DFT results

At the HISS+SOC level, CuAgHgSnSe2Te2 (space group C2) shows an atomic volume of 28.8 A^3/atom.
At the DFT-r2SCAN level, A15 Nb3Sn (space group Pm-3n) (+2% uniaxial strain along [111]) shows an atomic volume of 18.7 A^3/atom. In the lab, unstrained Nb3Sn (Pm-3n) shows a volume of 18.42 Å³/atom (diffraction).
At the DFT-HSE06 level, BaSrCrTaO6 (space group F-43m) (P = 4 GPa) (remark: not the ground state) shows an atomic volume of 12.4 A^3/atom.
According to DFT-r2SCAN, CsYIn2Cl6 (space group R3) has an atomic volume of 35.7 A^3/atom.
At the optB88-vdW level, ordered Al0.5In0.5N (space group P-4m2) shows an atomic volume of 13.1 A^3/atom.
According to vdW-DF3-opt2, NbZrN (space group P4/nmm) has an atomic volume of 14.7 A^3/atom.
According to PET-OMat-S (machine-learned potential), TiPd7 (space group Fm-3m) (+3% biaxial strain in the (001) plane) has an atomic volume of 15.5 A^3/atom.
At the DFT-PBEsol level, ScGa2AlSb4 (space group C2/m) shows an atomic volume of 23.7 A^3/atom.
According to DFT-PBEsol, PbSn3Te4 (space group Cmmm) has an atomic volume of 31.7 A^3/atom.
According to MS0, RhAg4 (space group I4/m) (-1.2% uniaxial strain along [001]) has an atomic volume of 16.1 A^3/atom.
At the DFT (LDA) level, NbNi (space group P21/m) shows an atomic volume of 13.5 A^3/atom.
According to DFT (LDA), ZnNi2In (space group P4/mmm) has an atomic volume of 12.8 A^3/atom.
At the DFT (LDA) level, Mg4Al (space group Immm) shows an atomic volume of 20.5 A^3/atom.
At the MACE-MPA-0 (machine-learned potential) level, K2Li2PtO4 (space group C2/m) (-0.5% axial strain in the [001] direction) shows an atomic volume of 12.7 A^3/atom.
At the mBEEF level, PdNiSn4 (space group P4/mmm) shows an atomic volume of 21.1 A^3/atom.
At the MACE-MPA-0 (machine-learned potential) level, Sr6AlFeO2 (space group Fm-3m) (-1.5% uniaxial strain along [111]) shows an atomic volume of 28.0 A^3/atom.
According to DFT-PBEsol, BaZn2Pb3S6 (space group C2/m) has an atomic volume of 23.2 A^3/atom.
According to DFT-r2SCAN, Ni2CuAl (space group Fm-3m) has an atomic volume of 11.3 A^3/atom.
According to DFT-r2SCAN, CuAu2 (space group C2/m) has an atomic volume of 15.7 A^3/atom.
According to rVV10, PdSe2Br6 (space group P-1) (at 3 GPa) has an atomic volume of 26.7 A^3/atom.
According to DFT-r2SCAN, Ta2GeC (space group P6_3/mmc) has an atomic volume of 14.1 A^3/atom.
According to DFT (LDA), BiPSe3 (space group R3m) (P = 3 GPa) has an atomic volume of 22.1 A^3/atom.
At the PET-OMat-S (machine-learned potential) level, NiAg4Al5 (space group P4/mmm) shows an atomic volume of 15.8 A^3/atom.
At the PET-MAD-S 1.6 (machine-learned potential) level, TaPdGe (space group P6_3mc) shows an atomic volume of 16.0 A^3/atom.
According to mBEEF, BeHg3TeS3 (space group R3m) (-0.8% axial strain in the [1-100] direction) has an atomic volume of 25.0 A^3/atom.
According to DFT-r2SCAN, B4P2AsSb (space group Amm2) (P = 10 GPa) has an atomic volume of 12.8 A^3/atom.
According to DFT-r2SCAN, RbScSbH (space group P3m1) has an atomic volume of 31.4 A^3/atom.
At the PET-OMAD-S (machine-learned potential) level, WTa3 (space group Immm) shows an atomic volume of 17.0 A^3/atom.
At the PET-OMAD-S (machine-learned potential) level, K3Sb (space group P6_3/mmc) shows an atomic volume of 41.7 A^3/atom. Experimentally, it has a volume of 42.02 Å³/atom (diffraction).
At the DFT-PBEsol level, AgZnVSO3 (space group P1) shows an atomic volume of 16.4 A^3/atom.
According to rigid-ion Morse (force field), Ca2SnO4 (space group Pbam) (under biaxial strain of -3% in the (001) plane) has an atomic volume of 12.7 A^3/atom. Experiment gives unstrained Ca2SnO4 (Pbam) a volume of 13.02 Å³/atom (diffraction).
According to MS2, GaAs (+2.4% axial strain in the [111] direction) has an atomic volume of 23.3 A^3/atom. When unstrained GaAs (F-43m) is measured, the volume is 22.59 Å³/atom (diffraction).